DFT results

| formula | symmetry | case | method | remark | maximum zone-center phonon frequency (no LO-TO splitting) [cm-1] | experiment |
|---|---|---|---|---|---|---|
| Ni7Ge | Fm-3m | - | HSE06 | doubtful; without LO-TO splitting | 298 | - |
| AuCu3Zn4 | P4/mmm | +3% shear strain between [100] and [001] | r²SCAN | without LO-TO splitting | 216 | - |
| Zr2Co | I4/mmm | on the lattice of Ti2Co | PET-OMat-S (machine-learned potential) | without LO-TO splitting | 296 | - |
| Ca2Co3Pt | R-3m | - | r²SCAN | without LO-TO splitting | 243 | - |
| In3AlP3Bi | Cm | - | GAM | without LO-TO splitting | 363 | - |
| double perovskite Ba2ScNbO6 | - | - | HSE06 | without LO-TO splitting | 811 | - |
| PdAl2 | Fm-3m | - | PBEsol | without LO-TO splitting | 284 | - |
| InI | Cmcm | - | r²SCAN | without LO-TO splitting | 82 | - |
| GeSb2Se4 | R-3m | at 1 gigapascals | rVV10 | without LO-TO splitting | 196 | - |
| LuTaN2O | Pmc2_1 | - | HSE06 | without LO-TO splitting | 949 | - |
| FrAgCu2Se2 | C2/m | - | r2SCAN+D3(BJ) | without LO-TO splitting | 332 | - |
| ZnO | F-43m | - | PBEsol | without LO-TO splitting | 386 | ZnO (P63mc): highest zone-centre phonon 551.7 cm⁻¹ (single crystal, 10 K, inelastic neutron scattering) |